compound & symmetry & case & measured & theory & calculated smallest direct gap [eV] \\
\hline
Pb2SSe & P4/nmm & (100) surface, 4.3 Å film & bulk PbS0.5Se0.5 (alloy, Fm-3m): band gap 0.33 eV (300 K) & HSE06@PBE & 2.382 \\
delafossite CuRhO2 & R-3m & - & - & DFT (PBEsol) & 0.940 \\
PbF2 & Fm-3m & (111) surface, 10.2 Å film & bulk PbF2 (cubic, Fm-3m): band gap 5.0 eV & r2SCAN meta-GGA & 4.729 \\
(11$\bar{2}$0) Li$_2$HCl surface & R$\bar{3}$m & 15.0 Å film & - & DFT (PBEsol) & 3.683 \\
(11$\bar{2}$0) alpha-AgGaO$_2$ surface & - & 4.5 Å film & bulk AgGaO2 (β, cristobalite structure, Pna21): band gap 2.18 eV & HSE06@PBE & 2.107 \\
Ga3AlAs3Sb & P3m1 & (11-20) surface, 4.1 Å film & - & DFT (PBE) & 1.723 \\
Nb$_2$SeS$_3$Br$_4$ & Cm & - & - & r2SCAN+rVV10 & 1.416 \\
(11$\bar{2}$0) CaCN$_2$ surface & R$\bar{3}$m & 9.3 Å film & - & DFT-LDA & 3.061 \\
(001) ordered Sn$_{0.5}$Ge$_{0.5}$O$_2$ surface & P$\bar{4}$2$_1$m & 12.2 Å film & - & HSE06 hybrid DFT & 1.703 \\
GaAl3N3P & P3m1 & (11-20) surface, 8.3 Å film & - & DFT (PBE) & 0.649 \\
(100) rutile SnO$_2$ surface & P4$_2$/mnm & 11.9 Å film & bulk SnO2 (P42/mnm): band gap 3.6 eV (bulk) & DFT (PBEsol) & 1.473 \\
Al$_5$PAs$_3$Sb & R3m & - & - & DFT (PBE) & 0.600 \\